Calculated properties

rev-vdW-DF2 run on WMo3S6Se2 [Imm2, No. 44], at 1 GPa finished: volume per atom = 18.2 Å³ per atom
HSE06 run on TaNb6 [I4/mmm, No. 139], +2.4% biaxial strain in the (001) plane finished: volume per atom = 18.2 Å³ per atom
r2SCAN run on SrIn2O4 [Ama2], +1.5% biaxial strain in the (001) plane finished: volume per atom = 18.0 Å³ per atom [lab value: unstrained SrIn2O4 (Pnma): volume 13.10 Å³/atom (diffraction)]
PBEsol run on Ru7Ga3 [C2/m] finished: volume per atom = 13.6 Å³ per atom
PBEsol run on NbTa3C2 [C2/m, No. 12], -1.5% biaxial strain in the (001) plane finished: volume per atom = 13.4 Å³ per atom
EAM (force field) run on ZrAu3 [Pmmn, No. 59] (remark: doubtful: it relaxed to a cell whose proportions differ from the given one's by over 8%) finished: volume per atom = 19.2 Å³ per atom
PET-OMat-S (machine-learned potential) run on tetragonal palladium(II) fluoride (remark: doubtful: it relaxed to a cell whose proportions differ from the given one's by over 8%) finished: volume per atom = 14.4 Å³ per atom [lab value: volume 13.64 Å³/atom (diffraction)]
SevenNet-0 (machine-learned potential) run on CsAg2Br3 [Cmcm] finished: volume per atom = 37.8 Å³ per atom